Simulation summary

Crystal; Symmetry; Case; Method; Remark; Result; experimental value
α-vanadia; Pmmn; (1 0 0) surface plane, 3.5 Å slab; DFT-LDA; -; electron affinity 5.57 eV; V2O5 (Pmmn): electron affinity 6.46 eV
Bi5SbSe3Te6; Cm; -; rVV10; -; bulk modulus 33 GPa; -
intermetallic BaYAu2; P4/mmm; Cu_{Au}, 1 of 16 replaced; r²SCAN; -; density of states within about 0.4 eV of the Fermi level 0.729 states/eV per atom; -
SnZnAsSb; Cc; In_{Sn}, 1 of 8 replaced; r²SCAN+rVV10; -; substitution energy 0.00 eV; -
Mg2Sc6N (magnesium scandium nitride); Fm-3m; -; r²SCAN; -; "lattice constant a 9.136 Å; density 2.895 g/cm³; mean distance to the nearest neighbour 2.439 Å; shortest distance between two atoms 2.213 Å"; -
CaLa2ZrO6; P21/c; -; r²SCAN+D3(BJ)-ATM; -; electron effective mass 1.98 electron masses; -
ilmenite-type zinc metasilicate; -; -; HSE; -; "computed widest gap near the Fermi level 5.918 eV; computed gap between filled and empty levels 5.918 eV"; -
InAlCl6 (indium aluminum chloride); C2; freestanding sheet, 2L; HSE06+D3; -; ionization energy 8.92 eV; -
ScInTe3 (scandium indium telluride); Cmc21; freestanding sheet, layer count 1; rVV10; -; hole mass (harmonic mean over directions) 0.219 m_e; -
NbTaRb6Se6Te2; Cm; -; SCAN; doubtful: it includes the strain energy of another functional's geometry; formation energy -1.19 eV per atom; -
intermetallic HfZr5In6; Immm; -; GGA-PBEsol; -; elastic Debye temperature 299.8 K; -
CdPb4STe4; R-3m; (11-20) surface plane, 8.8 Å slab; GGA-PBEsol; -; ionization energy 4.79 eV; -
USi3 (uranium trisilicide); Pm-3m; Hf_{U}, 12.5% Hf doping; GGA-PBEsol; -; density of states within about 0.4 eV of the Fermi level 0.775 states/eV per atom; -
SrCa3Zn8; P3m1; neutral Zn vacancy (site 4 of 4), 36-atom cell; r²SCAN; -; "mean outward shift of the defect site's first shell of neighbours 0.009 Å; largest shift of a host atom 0.195 Å"; -
Sr2GeO4; P21/c; Pd substituting for Ge, 1 in 4; r²SCAN; doubtful: this method may have relaxed the cell to another structure than the given one; substitution energy 6.69 eV; -
CdS (cadmium(II) sulfide); P42/mnm; (1 1 0) surface plane, 12.5 Å slab; HSE; -; computed smallest direct gap 0.624 eV; bulk CdS (hexagonal, P63mc): band gap 2.42 eV
intermetallic Ca5InGa2; Fmmm; v_{Ca}^{0} (14-fold site), simulation box of 32 atoms; r²SCAN; -; "mean outward shift of the defect site's first shell of neighbours -0.037 Å; largest shift of a host atom 0.202 Å"; -
CaPtZnAl2; I4mm; -; r²SCAN+rVV10; -; density of states within about 0.2 eV of the Fermi level 0.456 states/eV per atom; -
CdI2 (cadmium(II) iodide); -; freestanding sheet; vdW-DF2; -; electron affinity 4.33 eV; -
SrRuP (strontium ruthenium phosphide); P4/nmm; (1 0 0) surface plane, 10.0 Å slab; HSE; -; work function 3.29 eV; -
rubidium copper carbide RbCuC2; #131; potassium atom occupying a rubidium lattice site, 1-in-8 replacement; optB88-vdW; doubtful: it includes the strain energy of another functional's geometry; substitution energy 0.03 eV; -
Co3Sn2Se2 (cobalt tin selenide); R-3m; -; r²SCAN; -; "density of states within about 0.4 eV of the Fermi level 0.496 states/eV per atom; spin polarisation near the Fermi level -31.79 %; largest spin moment on one atom 1.239 μB"; -
Na2O (disodium oxide); P-3m1; -; HSE; -; volume 19.8 Å³ per atom; Na2O (Fm-3m): volume 14.25 Å³/atom (diffraction)
intermetallic ZrNbGa; P4/nmm; (1 0 0) surface plane, 7.6 Å slab; optB88-vdW; -; computed band gap 0.00 eV; -
intermetallic ZrPtGa2; Pnma; (0 0 1) surface plane, 4.9 Å slab; HSE12; doubtful: it includes the strain energy of another functional's geometry; surface energy 1.78 J/m²; -
Pd6Ge2S; P31m; neutral Pd vacancy (4-fold site), 27-atom cell; r²SCAN; -; density of states within about 0.4 eV of the Fermi level 0.391 states/eV per atom; -
Rb2NaMnH6; P-3m1; -; HSE; doubtful: the result may have an error that comes from the set-up or the analysis; largest spin moment on one atom 1.771 μB; -
Y8AuGe5 (yttrium gold germanide); I-4; As_{Ge} (site 1 of 2), 1 of 10 replaced; rev-vdW-DF2; -; density of states within about 0.4 eV of the Fermi level 0.595 states/eV per atom; -
pyrochlore lutetium stannate; -; Dy_{Lu}, 1 of 8 replaced; DD-PBE0; doubtful; computed widest gap near the Fermi level 5.048 eV; -
intermetallic HfCrFeAl; F-43m; -; GGA-PBEsol; -; "lattice constant a 6.081 Å; density 9.253 g/cm³; mean distance to the nearest neighbour 2.633 Å; shortest distance between two atoms 2.633 Å"; -
Mo2Nb2S3Se5; Cm; freestanding sheet, 2L; r²SCAN+D3(BJ); -; "mean distance to the nearest neighbour 2.483 Å; height between the outermost atoms 9.745 Å; mean spacing of the layers 6.297 Å"; -
Na2PtTe2 (sodium platinum telluride); Cmc21; As_{Te} (5-fold site), 1 of 12 replaced; r²SCAN; -; "lattice constant a 3.929 Å; lattice constant b 11.42 Å; lattice constant c 12.12 Å; mean distance from the doped site to its 2 nearest neighbours 2.435 Å; change in volume per atom -0.994 %"; -